InGa3Se4 (Cm), sheet, 1 layer | PBE+D3(BJ) | cleavage energy E_cl: 0.3 J/m2
alpha-germanium monoselenide, nanosheet, 1 monolayer | rev-vdW-DF2 | ΔH_f: -0.1 eV per atom
SnSiO4 (Cmmm), neutral Sn-on-Si antisite, 24-atom cell, from the pure elements | MACE-MPA-0 (machine-learned potential) | ΔE_f: 3.1 eV
Pd2CoRuSi8 (#10), neutral Co_{Pd} (site 1 of 2), pure-element reservoirs, 24-atom supercell | r2SCAN (remark: doubtful: it includes the strain energy of another functional's geometry) | ΔE_f: -0.4 eV
Ga4ZnMgO8 (#216), neutral v_{O} (next to 3 Ga and 1 Mg), pure-element reservoirs, 28-atom supercell | vdW-DF-C09 (remark: doubtful: it includes the strain energy of another functional's geometry) | ΔE_f: 5.7 eV
ordered PbS0.5Se0.5 (#166), (11-20)-oriented surface, d_slab = 8.5 Å | PET-MAD-S 1.6 (machine-learned potential) | surface energy σ: 0.3 J/m2
Ti3Mo2WSe12 (P-62m) | LDA (remark: doubtful: it includes the strain energy of another functional's geometry) | enthalpy of mixing ΔH_mix from the P-6m2 end members TiMoSe4 and TiWSe4: -0.554 meV per atom
SnHfO4, (010)-oriented film, thickness ≈ 10 Å, indexed as {110} in the underlying tetragonal cell | PBE | valence band maximum below the vacuum level: 6.9 eV
AlGa2As3 (#156), (11-20)-oriented surface, d_slab = 4.0 Å | LDA (remark: doubtful: it includes the strain energy of another functional's geometry) | surface energy σ: 0.7 J/m2
stishovite (silicon dioxide) (#136), (001)-oriented surface, d_slab = 6.7 Å | r2SCAN | surface energy σ: 3.0 J/m2 [observed: SiO2 (phase not stated): mean surface energy = 0.287 J/m²]
Mn2CaGe2 (#139), (100)-oriented surface, d_slab = 5.9 Å | PBE | magnetization M: 1.1 μB/atom
Ni3Ge2 (#187) | PBEsol | unit cell dimension a: 3.871 Å | c-axis length: 4.869 Å | calculated density: 8.446 g/cm³ | average nearest-neighbour interatomic distance: 2.336 Å | closest atom–atom distance: 2.235 Å
WRuSi (P31m), neutral W vacancy, 27-atom cell | r2SCAN | avg. 1NN radial relaxation around the defect (+ outward, − inward): -0.008 Å | maximum change in position of a host atom: 0.296 Å
Sb2SeTe2 (Pm), sheet, 2 layers | r2SCAN (remark: doubtful) | electron affinity (EA): 4.5 eV
ε-SnAg3 (#59) | PBE | ΔH_f: 0.0 eV per atom [observed: formation enthalpy = -18.76 kJ/mol (298.15 K, solid-state EMF at 327-427 K)]
arsenic(III) selenide (#14), nanosheet, 3 ML | PBE+D3(BJ) | valence band maximum below the vacuum level: 5.0 eV
ordered Ga0.5Al1.5O3 (#146), Ge_{Al} (site 2 of 3), substituted fraction x = 1/12 | r2SCAN | total spin moment per cell: 1 Bohr magnetons | maximum local spin moment: 0.289 Bohr magnetons
ScTaC2 (R-3m), (11-20) surface, 6.3 Å film | RPBE | workfunction: 3.0 eV
VAlC2 (#156), (11-20)-oriented surface, d_slab = 8.5 Å | PBE | valence band maximum below the vacuum level: 4.2 eV
Zr3CN2 (#139), (001)-oriented surface, d_slab = 6.9 Å | r2SCAN (remark: doubtful: it includes the strain energy of another functional's geometry) | surface energy σ: 1.3 J/m2
ordered CaSn0.5Ge0.5 (#38) | PBEsol | average volume per atom: 27 Å³/atom
BiNa, (110)-oriented film, t_film ≈ 12 Å, surface ∥ parent {100}_cubic, outermost Na → Cd | PBEsol (remark: doubtful) | electronic density of states near the Fermi level (within about 0.2 eV): 0.359 states/eV per atom
GdVO4 (I41/amd) | PBE | maximum local spin moment: 6.778 Bohr magnetons
Al3InZn2O8 (#8), neutral v_{Al} (site 2 of 3), 28 atoms per supercell | PBE | total spin moment per cell: 3 Bohr magnetons | maximum local spin moment: 0.385 Bohr magnetons